Within r²SCAN+rVV10, Sr2CuI6 in No. 12 (remark: without LO-TO splitting) is found to have a highest-frequency Γ mode without LO–TO splitting of 221 cm⁻¹.
rhombohedral Ni3Se2 was studied in r2SCAN, where its average volume per atom equals 14.9 Å^3/atom. Experimentally, it has a volume of 15.22 Å³/atom (diffraction).
BaAg4As2 in R-3m was studied in HSE06, where its density of states within about 0.2 eV of the Fermi energy equals 0.051 states/eV per atom.
Within PET-OMat-S (machine-learned potential), Hf3Ru2Pt in No. 123 is found to have a lowest zone-centre optic mode frequency (negative when imaginary) of 54.50 cm⁻¹.
MgPdAgIn in No. 216 was studied in PBEsol, where its formation energy equals -0.43 eV atom⁻¹.
Within r2SCAN, Lu3GaInN5 in Imm2 is found to have a lowest zone-centre optic mode frequency (negative when imaginary) of -185.2 cm⁻¹.
Within r2SCAN, ordered In0.25Ga0.5Al0.25Sb in No. 82 is found to have a directionally averaged hole effective mass (harmonic mean) of 0.094 m_0, a Voigt–Reuss–Hill shear modulus of 30.57 GPa, a Hill-averaged Young's modulus of 76.58 GPa, an elastic stiffness coefficient c11 of 80.87 GPa and an elastic stiffness coefficient c12 of 37.26 GPa.
MgBeGe2Sb4 in No. 82 was studied in LDA (remark: doubtful: it includes the strain energy of another functional's geometry), where its formation energy equals 0.04 eV atom⁻¹.